DFT results

In the lab, Ga2Y (P6/mmm) shows a volume of 21.10 Å³/atom (diffraction). Calculations on Ga₂Y (space group #191) with DFT-LDA yield a volume of 19.6 Å3/atom.

With DFT-LDA, we obtain for GeNiPtSi (space group #31) a volume of 13.9 Å3/atom.